{"compound": "SiSe", "space_group": "P-1", "method": "DFT-LDA", "calculated band gap [eV]": 0.0}
{"compound": "ScRhZn2Cd2", "space_group": "Imm2", "method": "r²SCAN", "remark": "doubtful: the cell and its end members may not have kept one structure", "energy of mixing from ScRhZn4 and ScRhCd4 in the F-43m structure [meV/atom]": 53.56}
{"compound": "beta-Ge3N4", "system": "+3.6% shear, axes [1-100] and [11-20]", "method": "HSE06+BSE", "refractive index at 589 nm with excitons": 2.217, "measured": "unstrained Ge3N4 (Fd-3m): refractive index 2.4 (Brillouin scattering combined with laser ultrasonics)"}
{"compound": "CaMg5P4", "space_group": "P-3m1", "method": "HSE", "elastic Debye temperature [K]": 473.8}
{"compound": "Y3Au2Ge", "space_group": "P4/mmm", "method": "HSE", "density of states within about 0.2 eV of the Fermi level [states/eV per atom]": 0.469}
{"compound": "ZnAs2", "space_group": "P-3m1", "system": "with the lattice vectors of HgAs2", "method": "TASK", "density of states within about 0.2 eV of the Fermi level [states/eV per atom]": 0.285, "mean Fermi velocity [10⁵ m/s]": 9.059}
{"compound": "LiIrS2", "space_group": "P-3m1", "method": "RPA@r2SCAN", "formation energy [eV per atom]": -0.9}
{"compound": "Mg2CdHgZnS5", "space_group": "Cm", "method": "HSE", "calculated band gap [eV]": 2.6}
{"compound": "CaO3", "space_group": "Aea2", "system": "biaxially strained by +0.5% in the (001) plane", "method": "r²SCAN", "longest distance from Ca to its first shell of neighbours [Å]": 3.061, "strain normal to the (001) plane [%]": -0.503}
{"compound": "Cu2AgVTe4", "space_group": "P-42m", "method": "SCAN", "volume [Å³ per atom]": 27}
{"compound": "Mn3PtC", "space_group": "P-4m2", "system": "with the lattice vectors of Mn3PtN", "method": "r²SCAN", "density of states within about 0.4 eV of the Fermi level [states/eV per atom]": 0.412, "highest zone-centre vibration of the computed cell [cm⁻¹]": 683.6, "largest spin moment on one atom [μB]": 3.296}
{"compound": "TlAsF6", "space_group": "R-3m", "method": "r2SCAN0", "calculated band gap [eV]": 7.2}